Calculated properties

LAK predicts that thenardite-type Cd2SiO4 has a bulk elastic modulus of 127 GPa. Experiment gives it a bulk modulus of 119.5 GPa (thenardite structure, high-pressure structure refinement).
RPBE, Reuss's bound, as under hydrostatic pressure gives HoPO4 in I41/amd a bulk elastic modulus of 114 GPa. In experiments on HoPO4 (I41/amd), the bulk modulus is 152 GPa (zircon, single crystal, 300 K, high-pressure single-crystal XRD).
LAK predicts that Ca2Fe2O5 in No. 62 has a bulk elastic modulus of 135 GPa.
PBEsol gives sylvanite (AgAuTe4) a bulk elastic modulus of 39 GPa. Experiment gives it a bulk modulus of 41.1 GPa (low-pressure monoclinic P2/c, single crystal, 300 K, high-pressure XRD).
r²SCAN+rVV10 gives crednerite CuMnO2 a bulk elastic modulus of 136 GPa. In the lab, it shows a bulk modulus of 116 GPa (monoclinic distorted delafossite, powder, synchrotron XRD in diamond anvil cell).
r²SCAN, Reuss's bound, as under hydrostatic pressure predicts that monoclinic CsH2PO4 in No. 11 has a bulk elastic modulus of 22 GPa.
SCAN gives B2 YMg in No. 221 a bulk elastic modulus of 45 GPa. Experimentally, YMg (Pm-3m) has a bulk modulus of 42 GPa (Voigt average from measured stiffnesses).
PBE0 gives RbTi2(PO4)3 in No. 167 a bulk elastic modulus of 133 GPa. In experiments on it, the bulk modulus is 104 GPa (R-3c, single crystal, high-pressure single-crystal XRD).